When BaPd2 (Fd-3m) is measured, a = 7.953 Å (powder). When C15 Laves phase BaPd2 is calculated with r²SCAN, the cell length a is 8.013 Å.